First-principles data

HgTe [F-43m, cubic] (P = 2 GPa) was studied in r2SCANh, where its calculated smallest direct gap equals 0.200 eV. Measurements on HgTe (F-43m) at ambient pressure find a band gap of 0 eV (a semimetal, at an unstated temperature).

CaYPS [R3m, rhombohedral] was studied in rSCAN, where its calculated smallest direct gap equals 1.558 eV.

Within PET-OMat-S (machine-learned potential), In4LiI5 [R-3m, rhombohedral] (lattice fixed to that of Ag4LiI5) (remark: without LO-TO splitting) is found to have a highest zone-center phonon frequency of 267 cm-1.

zinc-blende CdS [F-43m, cubic] was studied in r2SCAN+rVV10, where its formation energy equals -0.81 eV/atom. Experimentally, it has a formation enthalpy of -148 kJ/mol (give or take 0.022, at 298 K, by oxide melt solution calorimetry).

Within mBJ, LiVSeS2 [Cm] is found to have a calculated band gap of 1.11 eV.

Within PET-OMat-S+D3(BJ) (machine-learned potential), ordered BeHg0.5Zn0.5Se2 [P3m1, trigonal] is found to have a formation energy of -0.49 eV/atom.

cristobalite-type PNO [I2_12_12_1, orthorhombic] was studied in PET-OMAD-S (machine-learned potential), where its bulk modulus equals 47 GPa. In the lab, PNO (alloy, I-42d) shows a bulk modulus of 71 GPa (X-ray diffraction in a diamond anvil cell to 48 GPa).

Within GGA-PBEsol, ordered PdIn0.25Ga0.75Sn [P-43m, cubic] is found to have a bulk modulus of 97 GPa.

ordered K0.5Rb0.5LiTe [P4mm, tetragonal] was studied in r2SCAN meta-GGA, where its highest zone-centre vibration of the computed cell equals 324.5 cm⁻¹.

Sc2CuAg [P4/mmm, tetragonal] was studied in r2SCAN meta-GGA, where its volume equals 18.4 Å³/atom.

Within MACE-MPA-0 (machine-learned potential), CsInS2 [R-3m] (remark: without LO-TO splitting) is found to have a highest zone-center phonon frequency of 261 cm-1.

Within r2SCAN+rVV10, TaMnTe4 [P2/m, monoclinic] is found to have a density of states within about 0.2 eV of the Fermi level of 0.386 states/eV per atom, a spin polarisation near the Fermi level of 54.49 % and a largest spin moment on one atom of 3.982 μB.

Within HSE06 hybrid DFT, ZnCd3SeS2Te [Cm] is found to have a volume of 27.2 Å³/atom.

A-type Y2O3 [P-3m1] (+2.25% uniaxial strain along [1-100]) was studied in GGA-PBEsol (remark: doubtful: two programs disagree under PBEsol), where its lattice thermal conductivity across the c axis at 300 K equals 5.240 W/(m K). When unstrained Y2O3 (cubic, Ia-3) is measured, the thermal conductivity is 14 W/(m K) (polycrystal, 300 K).

Ca2Y4Pt5Au [I4/mmm] was studied in PET-MAD-S 1.6 (machine-learned potential), where its shear modulus (Hill average) equals 34.03 GPa, its Young's modulus (Hill average) equals 88.37 GPa, its highest zone-centre vibration of the computed cell equals 205.3 cm⁻¹, its energy of mixing from CaY2Au3 and CaY2Pt3 in the P4/mmm structure equals 4.967 meV/atom, its Poisson's ratio (Hill average) equals 0.298 and its longitudinal speed of sound in a polycrystal equals 3.393 km/s.

Y2ZnNi3 [R-3m, rhombohedral] was studied in rVV10, where its volume equals 16.6 Å³/atom.

ScAuO3 [Cmmm, orthorhombic] was studied in GGA-PBEsol, where its hole mass (harmonic mean over directions) equals 1.971 m_e, its shear modulus (Hill average) equals 52.99 GPa, its Young's modulus (Hill average) equals 142.8 GPa, its Poisson's ratio (Hill average) equals 0.348, its longitudinal speed of sound in a polycrystal equals 5.477 km/s and its transverse speed of sound in a polycrystal equals 2.646 km/s.

Within RS-DDH, K2CdThS4 [P2/m, monoclinic] is found to have a calculated band gap of 3.45 eV.

Sr6ZrO8 [Fm-3m, cubic] was studied in SCAN+rVV10, where its formation energy equals -3.27 eV/atom.

Within HSE06 hybrid DFT, YScIn2N4 [R3m, rhombohedral] (-3% strain along the [0001] axis, no transverse cell relaxation) is found to have a calculated smallest direct gap of 2.692 eV.

Within r2SCAN+D4, Zn6Se5O [Pm] (on the lattice of Zn6S5O) is found to have a calculated band gap of 0.63 eV.

Within GGA-PBEsol, KNbF6 [Fm-3m, cubic] is found to have a volume of 23.3 Å³/atom. In experiments on KNbF6 (P-4c2), the volume is 16.85 Å³/atom (diffraction).

Within r2SCAN meta-GGA, In8As7Sb [P-4m2] is found to have a lowest optical phonon at the zone centre (negative if imaginary) of 47.08 cm⁻¹, a mean lattice thermal conductivity at 300 K of 15.58 W/(m K), a lattice thermal conductivity across the c axis at 300 K of 15.51 W/(m K), a lattice thermal conductivity along the c axis at 300 K of 15.72 W/(m K) and a mean lattice thermal conductivity at 300 K with a single isotope of each element of 15.61 W/(m K).

Within r2SCAN meta-GGA, Rb2CuAuC4 [Pmmm, orthorhombic] is found to have a calculated band gap of 1.92 eV.